According to PET-OMAD-S (machine-learned potential), cubic Cd3ZnLi4As4 (space group P-43m) has an E_form of -0.5 eV atom⁻¹.

At the GFN1-xTB (tight binding) level, zinc-blende indium monophosphide (space group F-43m) (+1.5% (001) biaxial strain) shows a cell volume per atom of 27 Å^3/atom. Experiment gives unstrained InP (F-43m) a volume of 25.41 Å³/atom (diffraction).